Calculated properties

Calculations on NaCaAs (F-43m) with PET-MAD-S 1.6 (machine-learned potential) yield a formation energy per atom of -1.06 eV atom⁻¹. With DFT-r2SCAN, we obtain for Hf2GeSiO8 (I-4) a m_e* of 1.40 m_0. With MACE-MPA-0 (machine-learned potential), we obtain for CoAgAl6 (P-6m2) a volume of 15.9 A^3/atom. With DFT-HSE06, we obtain for ZnTe (P6422) (-1.2% biaxial strain in the (11-20) plane) a volume of 25.7 A^3/atom. Experiment gives unstrained ZnTe (F-43m) a volume of 28.22 Å³/atom (diffraction). With DFT-PBEsol, we obtain for Fe3Co4Si (I4/mmm) a total magnetic moment per atom of 1.70 μB/atom. Calculations on V5MnFe4 (P4/mmm) with DFT-PBEsol yield a total magnetic moment per atom of 0.29 μB/atom. Calculations on LaAuPb (P63mc) with SevenNet-l3i5 (machine-learned potential) yield a formation energy per atom of -0.72 eV atom⁻¹. With DFT (LDA), we obtain for beta-TaNO (P2_1/c) (pressurized to 10 GPa) a calculated energy band gap of 1.79 eV. In experiments on TaNO (P21/c) at ambient pressure, the band gap is 2.5 eV (approximate value). With DFT-PBEsol, we obtain for V4AlB5 (Amm2) (pressurized to 3 GPa) a volume of 9.3 A^3/atom. Calculations on TaFeAgO6 (P312) with DFT-r2SCAN yield a crystallographic density D_x of 7.100 g cm⁻³, an average nearest-neighbor distance of 1.919 Å, a unit-cell edge length a of 5.062 Å, a c-axis lattice parameter of 4.644 Å and an average distance from the Fe site to its 6 nearest neighbors of 1.863 Å. With rMS-RPBEl, we obtain for YNbSe4 (C2/c) a DOS within ~0.4 eV of E_F of 0.091 states/eV per atom. With MACE-MPA-0 (machine-learned potential), we obtain for Au3Ga (Immm) (remark: doubtful: it relaxed to a cell whose proportions differ from the given one's by over 8%) a bulk elastic modulus of 111 GPa. With PET-OMat-S (machine-learned potential), we obtain for RbKAuAs (P2_1/m) a bulk elastic modulus of 18 GPa. With DFT-HSE06, we obtain for CsAlAsH (P3m1) (+1.6% biaxial strain parallel to (0001)) a calculated direct gap E_g,dir of 2.503 eV, an orientationally averaged effective hole mass (harmonic average) of 1.105 m_0, a strain energy per atom of 3.520 meV/atom and a mean in-plane normal stress in the tension-positive convention of 1.392 GPa. Calculations on C24H22N2O4 (P-1) (pressurized to 1.5 GPa) with DD-r2SCANH yield a calculated energy band gap of 3.13 eV. With DFT-PBEsol, we obtain for SrCuSF (P4/nmm) (ε_[001] = -1.2%, uniaxial) an onset of the high-absorption region (α ≥ 10/μm) of 2.821 eV, a spectral reflectance at 589 nm of 22.23 %, a real refractive index (589 nm) of 2.779, an Im(ñ) at 589 nm of 0.111, a real refractive index (193 nm) of 2.429 and an Im(ñ) at 193 nm of 0.848. With SevenNet-l3i5 (machine-learned potential), we obtain for MgB2Te4 (I4/m) a lowest ω_opt(Γ) (< 0 if imaginary) of 57.97 cm^-1. With DFT-r2SCAN, we obtain for Nb4Ag3 (P6/mmm) (keeping the Nb4Cu3 lattice) a bulk elastic modulus of 315 GPa. Calculations on SiP (R3m) with DFT (LDA) yield a bulk elastic modulus of 43 GPa. Calculations on Sn3O4 (P2_1/c) (+3% biaxial strain in (100), no Poisson relaxation) with rev-vdW-DF2 yield a calculated energy band gap of 2.28 eV. As measured, Sn3O4 (P21/c) has a band gap of 2.61 eV (nanostructure, diffuse reflectance). Calculations on Mg2SnTe4 (I-42m) with evGW0@r2SCAN yield a calculated direct gap E_g,dir of 2.694 eV. With SCAN+rVV10, we obtain for AlN (F-43m) (at 6 GPa) (remark: doubtful) an orientationally averaged effective hole mass (harmonic average) of 0.698 m_0. Calculations on B2SbAs (Cm) (uniaxial ε_[100] = +3%, ε_⊥ = 0) with GLLB-SC yield an orientationally averaged effective hole mass (harmonic average) of 0.278 m_0. With DFT-PBEsol, we obtain for Cd3Zn5S4Se4 (P3m1) (pressurized to 6 GPa) a m_e* of 0.13 m_0. Calculations on TlInCuCl2Br2 (Cmmm) with DFT-PBEsol yield a volume of 25.3 A^3/atom. With PBEsol+D3(BJ), we obtain for Mg2SeTe (P-4m2) a calculated energy band gap of 1.96 eV. With EV93, we obtain for GaAl2P3 (Cc) (ε_[100] = -1%, uniaxial) a m_e* of 0.39 m_0. Calculations on Sn2HfF8 (C2/m) (+1.5% biaxial strain parallel to (001)) with evGW0@r2SCAN yield a calculated energy band gap of 6.83 eV. Calculations on Sr4ZnO5 (I4) with DFT-r2SCAN yield a volume of 16.0 A^3/atom. With DFT-r2SCAN, we obtain for Sr2ZrPbO6 (R3) (remark: doubtful) a formation energy per atom of -2.75 eV atom⁻¹. Calculations on C4H12F4O2Se2Sn2 (P-1) (at 8 GPa) with HSE06+BSE yield a n at 589 nm including e–h interaction of 2.185. With DFT (LDA), we obtain for 1T-HfTe2 (P-3m1) (-3.6% biaxial strain in (0001), no Poisson relaxation) a DOS within ~0.2 eV of E_F of 0.342 states/eV per atom, a mean Fermi speed of 6.570 10⁵ m/s, a strain energy per atom of 25.69 meV/atom and a mean in-plane normal stress in the tension-positive convention of -4.408 GPa.